Zn substituting for Ge in CoNi5Ge2 (Pbam) (1 in 8) was studied in r²SCAN (remark: doubtful), where its largest on-site spin moment equals 1.340 μ_B.
Within PBEsol+U, Cs2 H6 Li1 Mn1 (No. 164) is found to have a largest on-site spin moment of 2.707 μ_B.
Within HSE06, the (100) face of Ag1 K2 Se4 V1 (No. 70) (4.4-Å-thick slab) is found to have a largest on-site spin moment of 2.602 μ_B.
Within GGA-PBEsol, the (101̄0) face of Ce1 Li3 Sb2 (No. 164) (3.9-Å-thick slab) is found to have a largest on-site spin moment of 0.710 μ_B.
Within HSE06, a neutral V_Sr center in Ba6 Pd1 Sr2 (No. 225) (36-atom supercell) is found to have a largest on-site spin moment of 0.036 μ_B.
Ag2 Ba1 S4 V1 (No. 23) was studied in HSE06, where its largest on-site spin moment equals 0.995 μ_B.
Cl4 Cu1 (No. 12) was studied in vdW-DF-cx, where its largest on-site spin moment equals 0.000 μ_B.
Within PBEsol+SOC, TmAl3B4O12 (R32) (remark: doubtful) is found to have a largest on-site spin moment of 1.630 μ_B and a largest absolute orbital contribution to an atom's magnetic moment of 2.815 μ_B.
Within r²SCAN, a neutral V_Cd center in Cd2 Rb2 S1 Se2 (No. 12) (28-atom supercell) is found to have a largest on-site spin moment of 0.410 μ_B.
Within GGA-PBEsol, Ca2CoSi2O7 (P-421m) is found to have a largest on-site spin moment of 2.411 μ_B. As measured, it has an ordered moment of 3.1 μB (melilite (averaged tetragonal structure), single crystal, for Co, 2 K, single-crystal neutron diffraction).
Within LDA, Al1 O6 Ru1 Sr2 (No. 225) (remark: not the ground state; doubtful: the moment doesn't fit the electron count, so bands are partly filled on this k-mesh) is found to have a largest on-site spin moment of 0.786 μ_B.
As1 Cu1 Fe1 O6 Sb1 (No. 146) was studied in HSE06 (remark: doubtful: the cells may be in different spin or electronic states, so their differences needn't come from the stated change), where its largest on-site spin moment equals 3.573 μ_B.